| Formula | Space group | Case | Method | Result | experiment |
|---|---|---|---|---|---|
| rucklidgeite (PbBi2Te4) | - | - | r2SCAN+rVV10 | crystallographic density D_x 7.75 g/cm3; energy relative to the most stable decomposition products -2 meV per atom; E_coh 2.91 eV per atom | density 7.93 g/cm³ (trigonal, X-ray density) |
| MgHfO3 | No. 161 | - | r2SCAN | E_form -3.5 eV per atom | - |
| FeCo6 | No. 12 | - | r2SCAN | net spin moment 2.0 μ_B/atom | - |
| MnIr5 | No. 10 | (111) surface | r2SCAN | vacuum work function 5.3 eV | - |
| Li2GeTeO6 | No. 146 | without spin polarization | r2SCAN | crystallographic density D_x 5.50 g/cm3; E_coh 4.32 eV per atom | - |
| B2 MnNi | Pm-3m | double counting: fixed, kelvin: 600 | r2SCAN+DMFT at 600 K with a fixed double counting, paramagnetic | DMFT gap in the paramagnetic phase 0.0 eV; maximum persistent local moment μ_loc (one Cartesian component, paramagnetic DMFT) 3.56 μ_B; max. local √⟨m_z²⟩ (DMFT) 3.71 μ_B | MnNi (L1_0, P4/mmm): band gap 0 eV (a metal, no gap) |
| Bi4SeS2 | R-3m | - | r2SCAN+rVV10 | crystallographic density D_x 7.97 g/cm3; energy relative to the most stable decomposition products 42 meV per atom; E_coh 3.00 eV per atom; D(E_F) 0.11 per eV per atom | - |
| NiMnSc2O6 | No. 146 | - | r2SCAN+U | mean atomic volume 11 Å³/atom | - |
| Ca4PI5 | C2/m | - | r2SCAN | E_form -1.8 eV per atom | - |
| TlFeO3 | Pnma | - | r2SCAN+U | E_form -1.3 eV per atom | - |
| Cu2HgSe2S | No. 36 | - | r2SCAN | net spin moment 0.0 μ_B/atom | - |
| ThNi2H6 | No. 191 | - | r2SCAN | mean atomic volume 8 Å³/atom | - |
| Li5ScCl8 | Cmmm | - | r2SCAN | mean atomic volume 20 Å³/atom | - |
| Mg2ZnS3 | Cc | - | GW (G0W0@HSE06) | calculated bandgap 5.1 eV | - |
| Ba3NiSb2O9 | No. 164 | - | r2SCAN | crystallographic density D_x 7.00 g/cm3; energy relative to the most stable decomposition products -24 meV per atom; E_coh 5.01 eV per atom | Ba3NiSb2O9 (hexagonal elpasolite, P63mc): density 6.64 g/cm³ |
| NaMgAs | No. 129 | - | AFQMC on the volume (with the RPA's size correction) | bulk modulus K calculated with AFQMC 35.8 GPa; V_0 (AFQMC) 23.11 Å³/atom; auxiliary-field quantum Monte Carlo correction to the volume 1.0 % | volume 23.18 Å³/atom (diffraction) |